First-principles data

Q: What does LDA+U give for TiVO₄ (Cmmm)?
A: The calculated band-gap energy is 1.0 eV.

Q: What does GGA-PBEsol give for AlBN₂ (P4̄m2) (-1% isotropic strain within the (110) plane)?
A: The electron effective mass is 0.42 mₑ.

Task: estimate the DFT-LDA result for PbReSe₄ (P3m1) (at 1.5 gigapascals).
Answer: net spin moment 0.1 μB per atom

Task: estimate the GGA-PBE result for Mg3Ho7Fe2 (Cm).
Answer: formation energy 0.0 eV/atom

Task: estimate the PBE+U result for AgZnFeF₆ (P321).
Answer: V/N 14 Å^3/atom

Q: What does EAM (force field) give for NiCoAl₂ (R3m) (remark: doubtful: it relaxed to a cell whose proportions differ from the given one's by over 8%)?
A: The C44 is 37.08 GPa, the Hill-averaged Poisson ratio is 0.295, the polycrystalline longitudinal elastic wave velocity vl is 4.929 km/s, the isotropic aggregate VS is 2.657 km/s and the elastic Debye temperature θD is 369.5 K.

Task: estimate the GGA-PBEsol result for In₃SbSeTe₅ (Cm).
Answer: calculated density 6.640 g/cm³, mean nearest-neighbor separation 2.861 Å, length of lattice vector a 19.26 Å, b-axis lattice constant 4.254 Å, length of lattice vector c 7.263 Å and ∠(a, c) of the conventional cell 96.06 °

Q: What does DFT-LDA give for H4NBr (P-43m)?
A: The V/N is 10 Å^3/atom.
Experiment gives it a volume of 10.67 Å³/atom (diffraction).

Task: estimate the PBE+SOC result for LaCu₂ (P6/mmm).
Answer: electronic density of states near the Fermi level (within about 0.2 eV) 0.613 states/eV per atom and mean Fermi speed 5.354 10⁵ m/s

Task: estimate the WC result for NaScO₂ (I4₁/amd).
Answer: calculated band-gap energy 3.5 eV

Task: estimate the GGA-PBE result for Ta2WN3 (P-62m).
Answer: calculated density 14.31 g/cm³, mean nearest-neighbor separation 2.063 Å, length of lattice vector a 5.199 Å, length of lattice vector c 2.912 Å and average of the 3 shortest interatomic distances from the W site 2.008 Å

Q: What does optB88-vdW give for ordered In₀.₂₅Ga₀.₇₅Se₀.₅S₀.₅ (P3m1)?
A: The electron effective mass is 0.13 mₑ.